DFT results

According to vdW-DF2, thallium tantalum sulfide (TlTaS3) (space group Pnma, #62) has a calculated bandgap of 0.87 eV. In the lab, it shows an optical gap of 0.78 eV (at an unstated temperature).

At the r2SCAN0 level, monoclinic CrS shows a calculated bandgap of 3.11 eV.

At the HSE06+D3 level, bismuth iron molybdenum oxide (Bi3FeMo2O12) (space group C2/c, #15) (remark: D3 may have made this false) shows a calculated bandgap of 3.56 eV.

At the HSE06 hybrid DFT level, cesium dysprosium cadmium selenide (CsDyCdSe3) (space group Cmcm, #63) (on the r2SCAN+rVV10 structure) (remark: 4f levels left out) shows a calculated bandgap of 3.10 eV. Experiment gives it a band gap of 2.51 eV (single crystal, (001) face).

At the HSEsol level, grossite CaAl4O7 shows a calculated bandgap of 5.86 eV.

According to DFT (PBE), rubidium copper vanadium sulfide (Rb2CuVS4) (space group Fddd, #70) has a calculated bandgap of 1.24 eV.

At the optB86b-vdW level, SrAl2O4 (space group P21) shows a calculated bandgap of 4.28 eV. As measured, SrAl2O4 (P21) has an optical gap of 6.5 eV (onset of fundamental absorption in VUV spectra).

According to revPBE+D3, B6P (space group R-3m, #166) has a calculated bandgap of 2.47 eV. In the lab, B6P (R-3m) shows a band gap of 3.4 eV (rhombohedral, 298 K, indirect).

According to HSEsol, orthorhombic IrSi has a calculated bandgap of 0.00 eV.

According to HSE06 hybrid DFT, bismuth cadmium sulfide (Bi2CdS4) (space group C2/m, #12) (on the r2SCAN+rVV10 structure) has a calculated bandgap of 1.98 eV.

According to G0W0 from r2SCAN, plus r2SCAN's shift by spin-orbit coupling, TlInP2Se6 (space group P-1) (on the r2SCAN+rVV10 structure) has a calculated bandgap of 2.46 eV.

According to PBE0, alpha-NaSbS2 has a calculated bandgap of 2.31 eV. In experiments on NaSbS2 (C2/c), the band gap is 1.73 eV (monoclinic, powder, 300 K, UV-Vis diffuse reflectance).

According to revTPSS, CaMgSiO4 olivine has a calculated bandgap of 4.85 eV.

At the G0W0 from PBE level, ZrGeTe4 (space group Cmc21, #36) (on the r2SCAN+rVV10 structure) shows a calculated bandgap of 0.64 eV. As measured, it has an optical gap of 0.5 eV (roughly, an indirect gap, at room temperature, from a Tauc plot, on bulk flakes).

At the vdW-DF2 level, cubic BaTiO3 (space group Pm-3m, #221) shows a calculated bandgap of 1.69 eV. When BaTiO3 (Pm-3m) is measured, the band gap is 3.41 eV (thermal gap from high-temperature equilibrium conductivity (above 600 C), conductivity minimum vs PO2).

At the CAM-B3LYP level, CdI2-type ZrSe2 (on the r2SCAN+rVV10 structure) shows a calculated bandgap of 3.47 eV. Experimentally, ZrSe2 (P-3m1) has a band gap of 1.2 eV.